Computed values

HfNbSe₂Te₂ in No. 8 by r2SCAN+D3(BJ) => bulk elastic modulus 33 GPa
ordered In₀.₇₅Ga₀.₂₅Te, 2D slab, uniaxial strain of -0.75% parallel to the shortest primitive vector by DFT-PBEsol (remark: doubtful) => ionisation energy 5.47 eV
LaGdNi₄Ga₂ in No. 187 by PET-OMat-S (machine-learned potential) => min. optical phonon freq. at Γ (imag. as negative) 57.13 cm-1
Sr2Fe3O5 in Cmmm, spins alternating (001) planes by SOGGA11 => N(E) within ~0.4 eV of E_F 0.738 states/eV per atom, largest atomic spin magnetic moment 2.914 Bohr magnetons
C₃₀H₁₈ in No. 14, at 2 gigapascals by rVV10 (remark: doubtful) => harmonic mean of the directional hole effective masses 1.042 mₑ
SnMoGe₂ in No. 26 by DFT-r2SCAN => ρ 7.281 g/cm³, ⟨d_NN⟩ 2.560 Å, lattice constant a 3.601 Å, b-axis lattice constant 8.344 Å, unit-cell edge length c 5.464 Å, average of the 4 shortest interatomic distances from the Mo site 2.597 Å
CoNi₂In in No. 123 by DFT-r2SCAN (remark: doubtful) => bulk elastic modulus 157 GPa
BaGa₂GeO₆ in No. 148, 67% unlike-species pairs, R-3 ordering by DFT-PBEsol => average volume per atom 13.8 Å³/atom
RuRh2In3 in I4/mmm, I4/mmm order with 56% unlike pairs by DFT-r2SCAN => average volume per atom 16.5 Å³/atom
V2CrMo in P4/mmm by DFT-r2SCAN => ρ 7.812 g/cm³, ⟨d_NN⟩ 2.584 Å, lattice constant a 4.213 Å, unit-cell edge length c 2.992 Å, average of the 8 shortest interatomic distances from the Mo site 2.584 Å
Hf4VC2N3 in I4mm by DFT-PBEsol => N(E) within ~0.2 eV of E_F 0.409 states/eV per atom
Sr₂ZrIrO₆ in No. 12, at 2 gigapascals by DFT-HSE06 => average volume per atom 12.8 Å³/atom
ordered Sn₀.₈Ge₀.₂Te in No. 79, +2% (001) biaxial strain by PET-OMAD-S (machine-learned potential) => ΔE vs. the undeformed cell 8.703 meV per atom, avg. in-plane stress (+ = tension) 2.246 GPa
BaFeN₃ in No. 26 by PET-OMat-S (machine-learned potential) => average volume per atom 17.9 Å³/atom
K₃TeO₃F₃ in No. 146, -3% (0001) biaxial strain by DFT-PBEsol => electron effective mass 0.77 mₑ
W₂CoIr in No. 51, -0.75% (010) biaxial strain by PET-MAD-S 1.6 (machine-learned potential) => ΔE vs. the undeformed cell 3.023 meV per atom, avg. in-plane stress (+ = tension) -4.687 GPa
TaMnRh6 in P4/mmm by DFT-PBEsol => net magnetization 0.34 μ_B/atom
HfZr₂S₆ in No. 162 by DFT (LDA) => computed band gap 0.77 eV
PdSi (palladium monosilicide) in No. 221 by DFT-r2SCAN => average volume per atom 14.0 Å³/atom [lab value: PdSi (Pnma): volume = 14.65 Å³/atom (diffraction)]
Sr₂Ag₂PSb in No. 187, at 1.5 gigapascals by HSE12 => average volume per atom 25.4 Å³/atom
TaAu₅ in No. 123 by PET-OMat-S (machine-learned potential) => min. optical phonon freq. at Γ (imag. as negative) 30.65 cm-1
Na₂YScTe₄ in No. 10 by DFT-HSE06 => average volume per atom 30.3 Å³/atom
Ti4Ru in I4/m by DFT-PBEsol => N(E) within ~0.2 eV of E_F 1.323 states/eV per atom
Ti₃FeS₆ in No. 148 by GFN1-xTB (tight binding) (remark: doubtful: it relaxed to a cell whose proportions differ from the given one's by over 8%) => N(E) within ~0.2 eV of E_F 2.236 states/eV per atom
Ag2ZnSnS3Te in Cm, +1.5% shear strain between [100] and [010] by PBEsol+D3 => computed band gap 0.00 eV
RhPdAs in No. 189, -1% [0001] uniaxial strain by DFT-PBEsol => computed band gap 0.00 eV
Nb₄VC₃ in No. 194 by DFT-r2SCAN => net magnetization 0.33 μ_B/atom
InScCl6 in C2 by DFT-r2SCAN => harmonic mean of the directional hole effective masses 2.255 mₑ
CuPdAu₇ in No. 162 by vdW-DF-cx (remark: doubtful: it includes the strain energy of another functional's geometry) => E_form -0.01 eV per atom
GeF4 in Fdd2 by rev-vdW-DF2 (remark: doubtful) => average volume per atom 16.4 Å³/atom [lab value: GeF4 (I-43m): volume = 16.50 Å³/atom (diffraction)]
HfZrSeO₅ in No. 6 by r2SCAN+D3(BJ) => E_form -2.60 eV per atom
Hg₂CdTe₃ in No. 164 by BEEF-vdW => average volume per atom 30.2 Å³/atom